First-principles data

Formula, Space group, System, Theory, Remark, Volume [Å³ per atom], expt.
SrFe2P2, I4/mmm, -, PET-MAD-S 1.6 (machine-learned potential), -, 16.5, -
PtCoNiSi6, I4mm, -, SCAN, -, 13.6, -
WC-type MoN, P-6m2, +2% [1-100] uniaxial strain, PET-MAD-S 1.6 (machine-learned potential), -, 10.2, unstrained MoN (P63mc): volume = 10.01 Å³/atom (diffraction)
TiS, P-6m2, -1% uniaxial strain along [0001], PBEsol, -, 14.3, unstrained TiS (R-3m): volume = 14.86 Å³/atom (diffraction)
face-centered cubic Ir, -, -, vdW-DF2, -, 15.7, volume = 14.15 Å³/atom (diffraction)
ordered Al0.5In0.5N, R-3m, -, PBEsol, -, 10.4, -
NbN, I4_1md, -, PET-OMAD-S (machine-learned potential), -, 10.7, NbN (Fm-3m): volume = 10.47 Å³/atom (diffraction)
Ge2BiGaTe5, P3m1, +3% [1-100] uniaxial strain, rev-vdW-DF2, -, 29.6, -
ordered Zr0.25Hf0.75Si, Pmmm, -, PBEsol, -, 17.1, -
PbCdSe2, P-6m2, -, r2SCAN+rVV10, -, 34.6, -
Ba2ZrTiO6, Amm2, -, rigid-ion Morse (force field), doubtful, 13.9, -
HfZr2CN2, C2/c, -, PBE, -, 12.3, -
Na2HfMoO6, R3, +1.5% [1-100] uniaxial strain, PBEsol, -, 11.9, -
orthorhombic ZnGeN2, Pna2_1, "(010) biaxial strain, ε = +2.4%", PBE, -, 12.1, unstrained ZnGeN2 (Pna21): volume = 11.40 Å³/atom (diffraction)
Ru3Ir, P-3m1, -1% biaxial strain in the (11-20) plane, r2SCAN, -, 13.6, -
Ba3HfTi2O9, Pmm2, -, PBE, -, 13.8, -
IrCoNiPdSi8, R3m, -, PET-OMat-S (machine-learned potential), -, 14.4, -
KLiTe2, P63/mmc, -, r2SCAN, -, 35.2, -
TaVN2, P3m1, -, LDA, -, 11.4, -
LaSbO3, P21/m, -, MACE-MPA-0 (machine-learned potential), -, 17.1, -
Cd4SSe2Te, Pmm2, +1% [010] uniaxial strain, PET-OMAD-S (machine-learned potential), -, 28.7, -
ScInN2, R-3m, +3% uniaxial strain along [0001], PBE, -, 12.5, -
CdTiBi2, R-3m, -, PBE, -, 27.4, -
ScIn3Ga2N6, Cm, -, GFN1-xTB (tight binding), -, 13.2, -